Computed values

Q: What does DFT (PBEsol) give for ZnPb4Se5 (No. 166)?
A: The average volume per atom is 26.2 Å^3/atom.

Q: What does HSE06 hybrid DFT give for NaIn4I5 (No. 166) (+3.6% equibiaxial strain in (0001))?
A: The average volume per atom is 42.8 Å^3/atom.

Task: estimate the HSE06 hybrid DFT result for MoCo3Si4 (No. 146).
Answer: average volume per atom 11.7 Å^3/atom

Q: What does r2SCAN meta-GGA give for calcite-type gallium orthoborate?
A: The average volume per atom is 8.6 Å^3/atom.
In the lab, it shows a volume of 8.53 Å³/atom (100 K, diffraction).

Q: What does DFT (PBEsol) give for Cd5BeSSe5 (P3m1)?
A: The average volume per atom is 25.9 Å^3/atom.

Task: estimate the DFT (PBEsol) result for ordered Cs2Tl2Te2Se0.5S0.5 (No. 2) (-0.75% equibiaxial strain in (001)).
Answer: average volume per atom 40.8 Å^3/atom

Q: What does r2SCAN meta-GGA give for La4RhAu2In (No. 166)?
A: The average volume per atom is 26.7 Å^3/atom.

Q: What does HSE06+D3 give for C7H8N4S (No. 4)?
A: The average volume per atom is 10.2 Å^3/atom.
Experimentally, it has a volume of 10.49 Å³/atom (296 K, diffraction).

Q: What does BLYP give for Ba2IrPtS6 (No. 225)?
A: The average volume per atom is 24.4 Å^3/atom.

Task: estimate the PET-OMat-S (machine-learned potential) result for Ti6IrBi (No. 200) (under 1.5 GPa pressure).
Answer: average volume per atom 16.9 Å^3/atom

Task: estimate the PET-MAD-S 1.6 (machine-learned potential) result for Pd4Au5 (C2/m).
Answer: average volume per atom 16.5 Å^3/atom

Q: What does MACE-MPA-0 (machine-learned potential) give for Mg2SbAs3 (Cmc21) (at 0.5 GPa)?
A: The average volume per atom is 28.2 Å^3/atom.

Q: What does SevenNet-0 (machine-learned potential) give for CsFeF6 (No. 166)?
A: The average volume per atom is 18.1 Å^3/atom.

Task: estimate the PBEsol+D3(BJ) result for P2TeSeS (No. 12) (remark: doubtful: it relaxed to a cell whose proportions differ from the given one's by over 8%).
Answer: average volume per atom 20.0 Å^3/atom

Q: What does DFT-LDA give for CaMg3La2Ir4 (No. 21)?
A: The average volume per atom is 20.4 Å^3/atom.

Task: estimate the r²SCAN+rVV10 result for InB2N2Sb (No. 156).
Answer: average volume per atom 14.3 Å^3/atom

Task: estimate the HSE06+D3(BJ) result for TiSn3SSe7 (No. 156) (under 1 GPa pressure).
Answer: average volume per atom 22.7 Å^3/atom

Q: What does r2SCAN meta-GGA give for titania(H)?
A: The average volume per atom is 12.9 Å^3/atom.
In the lab, TiO2 (P42/mnm) shows a volume of 10.39 Å³/atom (300 K, diffraction).

Q: What does MACE-MPA-0 (machine-learned potential) give for WC (P4/nmm)?
A: The average volume per atom is 10.4 Å^3/atom.
As measured, WC (P-6m2) has a volume of 10.32 Å³/atom (diffraction).

Q: What does r2SCAN meta-GGA give for BiZnSbO (No. 129)?
A: The average volume per atom is 20.5 Å^3/atom.

Task: estimate the r²SCAN+D3(BJ) result for C4H6Cl10Sn4 (No. 2).
Answer: average volume per atom 20.7 Å^3/atom

Task: estimate the DFT (PBEsol) result for Ti3VC2P2 (No. 164).
Answer: average volume per atom 11.8 Å^3/atom

Task: estimate the DFT (PBEsol) result for Li8ZrSnO8 (No. 38).
Answer: average volume per atom 10.5 Å^3/atom

Task: estimate the r2SCAN meta-GGA result for ST12 elemental silicon.
Answer: average volume per atom 18.3 Å^3/atom
In the lab, Si (Fd-3m) shows a volume of 20.02 Å³/atom (298 K, diffraction).

Q: What does r2SCAN meta-GGA give for NiCu4Ag4 (I4/mmm)?
A: The average volume per atom is 13.9 Å^3/atom.

Q: What does PET-OMat-S (machine-learned potential) give for CaAlBSnO6 (No. 146)?
A: The average volume per atom is 12.3 Å^3/atom.

Task: estimate the PET-OMAD-S (machine-learned potential) result for Li4Sr4Bi3Sb (No. 107) (uniaxial [100] strain of +0.75%).
Answer: average volume per atom 28.2 Å^3/atom

Q: What does rev-vdW-DF2 give for Nb2CSe2 (R-3m)?
A: The average volume per atom is 17.3 Å^3/atom.

Task: estimate the r2SCAN meta-GGA result for Sr6IrO (No. 162) (uniaxial [0001] strain of +1.6%).
Answer: average volume per atom 40.7 Å^3/atom

Task: estimate the r²SCAN+D3(BJ) result for F (R-3m) (at 6 GPa) (remark: doubtful: two programs disagree under rVV10).
Answer: average volume per atom 10.7 Å^3/atom

Q: What does PET-OMat-S (machine-learned potential) give for Ni4AgAl3 (No. 123)?
A: The average volume per atom is 12.5 Å^3/atom.

Q: What does PET-MAD-S 1.6 (machine-learned potential) give for wurtzite indium(III) antimonide (uniaxial [0001] strain of -2.4%)?
A: The average volume per atom is 34.5 Å^3/atom.
In the lab, unstrained InSb (F-43m) shows a volume of 34.12 Å³/atom (diffraction).